First-principles data

formula	space group	system	experiment	method	remark	result
w-BN	-	uniaxial strain ε = +2% along [1-100]	BN (hexagonal layered, P63/mmc): smallest direct gap = 6.36 eV (film, 300 K, photocurrent excitation spectroscopy)	GW (G₀W₀@PBE)	-	calculated min. direct gap 10.01 eV
NiRuGe2	No. 31	at 10 GPa	-	PBEsol	-	atomic volume 13 Å3/atom
Rb2K2Mn3O5	P-1	-	-	PBE+U	-	net magnetization 0.0 μB/atom
Ti3W3Al2C4	P-3m1	-	-	r2SCAN	-	length of lattice vector a 3.018 Å; cell length c 18.70 Å; density 8.976 g/cm3; avg. NN distance rNN 2.226 Å
SnCdTe2	C2/m	on the lattice of SnGeTe2	-	MACE-MPA-0 (machine-learned potential)	-	lowest ω_opt(Γ) (< 0 if imaginary) 45.82 cm⁻¹
SnGe11	No. 156	-	-	PET-OMAD-S (machine-learned potential)	-	elastic stiffness constant C44 30.15 GPa; ν (Hill average) 0.251; empirically predicted hardness HV 5.215 GPa; longitudinal sound velocity vl (polycrystalline) 4.409 km/s; shear sound speed (polycrystalline) 2.541 km/s; Debye characteristic temperature from elastic data 292.3 K
YSc2LaO6	No. 155	-	-	PBEsol	-	CBM effective mass 0.79 m₀
Hf3WO8	Pmmm	+2% biaxial strain in the (001) plane	-	PBEsol	-	atomic volume 11 Å3/atom
Ti2LaKO6	No. 225	-	-	LDA+U	doubtful	directional harmonic mean hole mass ⟨1/mh*⟩⁻¹ 1.185 m₀
ordered Hg0.5Zn0.5S	No. 8	uniaxial strain ε = -3% along [010]	-	LDA	-	directional harmonic mean hole mass ⟨1/mh*⟩⁻¹ 0.217 m₀; energy relative to the unstrained structure 3.898 meV atom⁻¹; uniaxial stress (+ tensile, − compressive) -1.899 GPa
NaRbCO3	No. 156	uniaxial strain ε = -0.5% along [0001]	-	PBEsol	-	calculated VBM–CBM gap 3.0 eV
ZrRbBr3	No. 194	-	-	AM05	-	calculated VBM–CBM gap 0.0 eV